Computed values

Ba2AgAuIn (Imm2), -1.2% uniaxial strain along [010] by LDA => electronic density of states near the Fermi level (within about 0.2 eV) 0.678 states/eV per atom
Br2Cl4K2Mn (I4/mmm), uniaxial strain ∥ [001]: +2.4% by DD-r²SCANH => max. atomic spin moment ms 3.424 μB
Ba3CaCo2O8 (P-3m1) by LDA (remark: not the ground state; doubtful: it includes the strain energy of another functional's geometry) => formation enthalpy -2.38 eV/atom
VCu (Pm-3m) by rev-vdW-DF2+SOC => electronic density of states near the Fermi level (within about 0.2 eV) 1.042 states/eV per atom
BrHSTi (R3m) by r²SCAN+D3(BJ) => average volume per atom 15.6 Å³ per atom
Zr3S2Se2Te2 (P3m1), P3m1 order with 17% unlike pairs by rev-vdW-DF2 => electronic density of states near the Fermi level (within about 0.4 eV) 0.302 states/eV per atom, relative energy taking the P3m1 atomic ordering with 33% unlike-species pairs as zero 3.812 meV/atom
VPd3 (P63/mmc) by PBEsol => average volume per atom 14.1 Å³ per atom [lab value: VPd3 (I4/mmm): volume 14.34 Å³/atom (diffraction)]
Ga2InSe3 (C2/m) by r²SCAN+D3(BJ) => average volume per atom 26.3 Å³ per atom
C6Ta3Ti2W (P-3m1) by PBEsol => average volume per atom 10.5 Å³ per atom
Nb5Se4 (I4/m) by PBEsol+DMFT => largest long-lived d-shell local moment in the paramagnetic state 0.094 μB, maximum short-time (τ = 0) d-shell moment 1.705 μB, quasiparticle mass renormalisation 1.117
Al3HfPd4 (R-3m), biaxial ε∥ = -1%, (0001) plane by WC => electronic density of states near the Fermi level (within about 0.2 eV) 0.494 states/eV per atom
Li4H16PN3C4O12 (P1) by r²SCAN+D3(BJ) => formation enthalpy -0.78 eV/atom